Task: estimate the HSE06+D3 result for InI (space group Pnma, #62).
Answer: calculated bandgap energy 1.53 eV

Task: estimate the HSE06 result for HfTeS (space group Pnma, #62).
Answer: calculated bandgap energy 0.39 eV

Experiment gives BAs (zincblende, F-43m) a band gap of 1.82 eV.
Q: What does r2SCANh give for wurtzite BAs (space group P63mc)?
A: The calculated bandgap energy is 1.80 eV.

Q: What does r2SCAN+U give for CeGaO3 (space group Pnma, #62)?
A: The calculated bandgap energy is 1.79 eV.

Task: estimate the HSE06 result for SrBe(PO4)(OH) (space group P21/c, #14).
Answer: calculated bandgap energy 7.56 eV

Q: What does HSE06 give for Be3GeTe5 (space group P1)?
A: The calculated bandgap energy is 1.14 eV.

Experimentally, NiPS3 (C2/m) has an optical gap of 1.8 eV (roughly, the onset of absorption above weak d–d peaks, between 10 and 400 K, by spectroscopic ellipsometry, on a single crystal).
Q: What does r2SCAN+rVV10 give for NiPS3 (space group C2/m)?
A: The calculated bandgap energy is 1.54 eV.

Q: What does HSE06 give for Ge2Si17 (space group R3, #146)?
A: The calculated bandgap energy is 1.11 eV.

Task: estimate the r2SCAN+rVV10 result for CaY2ZrS6 (space group C2/m, #12).
Answer: calculated bandgap energy 1.96 eV

When Cu3SbS3 (phase not stated) is measured, the band gap is 1.83 eV (approximate value).
Q: What does HSE06 give for Cu3SbS3 (space group P213, #198)?
A: The calculated bandgap energy is 2.18 eV.

Task: estimate the r²SCAN result for Ba3SnSeS3 (space group R3m, #160).
Answer: calculated bandgap energy 1.59 eV

Task: estimate the G0W0 with spin-orbit coupling result for CdZnSi2As4 (space group I-4, #82).
Answer: calculated bandgap energy 1.80 eV